| Crystal | Symmetry | System | Theory | Remark | Average volume per atom [Å³ per atom] | measured |
|---|---|---|---|---|---|---|
| tetragonal Cl4F2K2Mn | I4/mmm | - | HSE06 | - | 24.0 | - |
| trigonal AlCo2Ge2 | P-3m1 | - | vdW-DF2 | - | 14.9 | - |
| tetragonal ordered GaAs0.25P0.25Sb0.5 | I-4 | uniaxial [100] strain of +0.5% | PET-OMAD-S (machine-learned potential) | - | 24.6 | - |
| trigonal selenium | P3_121 | - | MACE-MPA-0+D3(BJ) (machine-learned potential) | - | 28.7 | volume 27.26 Å³/atom (diffraction) |
| tetragonal GaRu8 | I4/mmm | - | r2SCAN+rVV10 | - | 13.6 | - |
| monoclinic ordered WSe1.5Te0.5 | Cm | - | r2SCAN+D3(BJ) | - | 21.9 | - |
| δ′-NbN | P63/mmc | - | mBEEF | - | 10.5 | volume 10.55 Å³/atom (diffraction) |
| Cu2InGaSeS3 | Cm | - | PET-OMat-S (machine-learned potential) | - | 21.2 | - |
| rhombohedral ordered Mg0.25Cd0.75Se0.25Te0.75 | R3m | - | N12 | - | 32.4 | - |
| Zn5S2Se3 | Imm2 | - | Stillinger-Weber (force field) | - | 21.7 | - |
| cubic zinc oxide | F-43m | - | PET-OMAD-S (machine-learned potential) | - | 11.8 | ZnO (P63mc): volume 11.90 Å³/atom (293 K, diffraction) |
| rhombohedral ordered In0.8Ga0.2As0.2Sb0.8 | R3m | pressure: 6 GPa | HSE06 | - | 29.4 | - |
| monoclinic ZnZr2 | C2/m | - | HSE06 | - | 20.6 | - |
| beta-beryllium oxide | - | uniaxial [001] strain of -1% | PET-MAD-S 1.6 (machine-learned potential) | - | 7.1 | unstrained BeO (P42/mnm): volume 6.97 Å³/atom (diffraction) |
| monoclinic tellurium dioxide | C2 | pressure: 1.5 GPa | PET-OMat-S (machine-learned potential) | - | 15.5 | TeO2 (P41212) at ambient pressure: volume 14.66 Å³/atom (diffraction) |
| rhombohedral CSY2 | R3m | - | r2SCAN | - | 19.2 | - |
| TiO2 | P-3m1 | - | HSE06+D3(BJ) | - | 11.1 | TiO2 (P42/mnm): volume 10.38 Å³/atom (diffraction) |
| NaLuSe2 | R-3m | - | r2SCAN | - | 24.5 | - |
| cubic zinc hexafluorotitanate | Fm-3m | - | PBEsol+U | - | 14.6 | - |
| orthorhombic LaPdRhTi2 | Fmm2 | - | PET-MAD-S 1.6 (machine-learned potential) | - | 20.4 | - |
| orthorhombic ordered Ba0.5Sr0.5 | Pmmn | - | r2SCAN | - | 61.3 | - |
| AlP | I4mm | - | PBEsol | - | 17.3 | - |
| hexagonal AsBGaN | P-6m2 | biaxial ε_∥ = -2%, (0001) plane | PET-OMAD-S+D3(BJ) (machine-learned potential) | doubtful: it relaxed to a cell whose proportions differ from the given one's by over 8% | 14.6 | - |
| YLaIrZn | F-43m | - | LAK | - | 23.9 | - |